First-principles data

SnTi2 (space group I4/mmm, #139) by BEEF-vdW => volume 18.5 A^3/atom [experiment: SnTi2 (P63/mmc): volume = 17.81 Å³/atom (diffraction)]
GeTi5 (space group Cmmm, #65) by r2SCAN+SOC => volume 16.4 A^3/atom
Cd3Mg4Se8Te2Zn3 (space group Cm, #8) by SevenNet-l3i5+D3(BJ) (machine-learned potential) => volume 26.9 A^3/atom
Be3CuS4 (space group P-43m, #215) by DFT (r2SCAN) => volume 15.2 A^3/atom
BiSbSi3S9 (space group P63) by DFT (PBEsol) => volume 25.5 A^3/atom
AsBiO6Pb (space group P312, #149) by MACE-MPA-0 (machine-learned potential) => volume 15.0 A^3/atom
SSeW (space group Pnma, #62) by rVV10 => volume 20.1 A^3/atom
MgLa6Sn (space group P4/mmm) by MS0 => volume 32.1 A^3/atom
Gd2Tl (space group P63/mmc, #194) by DFT (PBEsol) => volume 27.7 A^3/atom [experiment: volume = 28.34 Å³/atom (diffraction)]
Br2Na4O (space group I4/mmm, #139) by DFT (PBEsol) => volume 21.4 A^3/atom [experiment: volume = 21.77 Å³/atom (diffraction)]
LaO2SSc (space group Cmcm, #63) by DFT (r2SCAN) => volume 17.3 A^3/atom
Ge2LaPt (space group Cmcm, #63) by DFT (r2SCAN) => volume 21.2 A^3/atom
Ca5Se6Sr (space group C2/m, #12) by PET-OMat-S+D3(BJ) (machine-learned potential) => volume 26.2 A^3/atom
Ba3NbO9SrTa (space group P3m1, #156) by MACE-MPA-0 (machine-learned potential) => volume 16.2 A^3/atom
IrAg2Zn8 (space group Immm) by DFT (PBEsol) => volume 14.6 A^3/atom
NO5Sc5 (space group C2/m, #12) by DFT (r2SCAN) => volume 11.6 A^3/atom